{"formula": "KLaHgTe₃", "sg": "Pnma", "case": "temperature: 300", "xc": "Boltzmann equation in PET-MAD, on a structure that the potential relaxed and DFT didn't", "mean lattice thermal conductivity at 300 K by the Boltzmann equation in a learned potential [W/(m K)]": 0.47, "lattice thermal conductivity in its best direction at 300 K by the Boltzmann equation in a learned potential [W/(m K)]": 0.75, "lattice thermal conductivity in its worst direction at 300 K by the Boltzmann equation in a learned potential [W/(m K)]": 0.22, "ratio of the best direction's lattice thermal conductivity to the worst's at 300 K by the Boltzmann equation in a learned potential": 3.37, "mean lattice thermal conductivity with one isotope of each element at 300 K by the Boltzmann equation in a learned potential [W/(m K)]": 0.47, "mean width of the phonons, as a share of their frequency, at 300 K by the Boltzmann equation in a learned potential [%]": 5.12}
{"formula": "K2AsP", "sg": "P212121", "xc": "HSE06 hybrid DFT", "computed band gap [eV]": 1.54}
{"formula": "zinc tantalate (ZnTa₂O₆)", "sg": "P4₂/mnm", "xc": "r2SCAN meta-GGA", "bulk modulus [GPa]": 207}
{"formula": "La₃Th", "sg": "Pm3̄m", "xc": "r2SCAN meta-GGA", "density [g/cm³]": 7.69, "energy above competing phases [meV/atom]": 60, "cohesive energy [eV/atom]": 4.38, "states at Fermi level [per eV per atom]": 1.89}
{"formula": "Zr2V3Ni", "sg": "R-3m", "xc": "r2SCAN meta-GGA", "remark": "the magnetic order is undecided", "largest atomic moment [μB]": 0.67, "magnetisation [T]": 0.00, "size of the spin polarisation at Fermi level [%]": 0.00, "lead of parallel spins over the best other order [meV per magnetic atom]": -3}
{"formula": "lithium scandium tetrafluoride (LiScF₄)", "sg": "I4₁/a", "case": "temperature: 300", "xc": "r2SCAN meta-GGA", "lattice thermal conductivity along c at 300 K by the Boltzmann equation in r2SCAN [W/(m K)]": 5.25}
{"formula": "ordered Mg₀.₅Zn₀.₅In", "sg": "P4/mmm", "xc": "r2SCAN+rVV10", "density [g/cm³]": 6.36, "energy above competing phases [meV/atom]": 85, "cohesive energy [eV/atom]": 2.21, "states at Fermi level [per eV per atom]": 0.34}
{"formula": "Si6As8Se3", "sg": "P3m1", "xc": "HSE06 with spin-orbit coupling where it matters, over all directions", "mean electron mass [electron masses]": 0.35}
{"formula": "alpha-PbO2-type GeO2", "sg": "Pbcn", "case": "(011) surface", "xc": "r2SCAN meta-GGA", "surface energy [J/m²]": 1.43}
{"formula": "TiTaVO₆", "sg": "P4₂nm", "xc": "r2SCAN meta-GGA", "computed band gap [eV]": 0.49}
{"formula": "β-aluminum titanate", "xc": "HSE06 hybrid DFT", "net moment [μB per atom]": 0.00}
{"formula": "NaVO3", "sg": "R-3", "xc": "HSE06 hybrid DFT", "computed least direct gap [eV]": 4.09, "measured": "NaVO3 (C2/c): band gap = 3.1 eV (powder, 295 K, diffuse reflectance)"}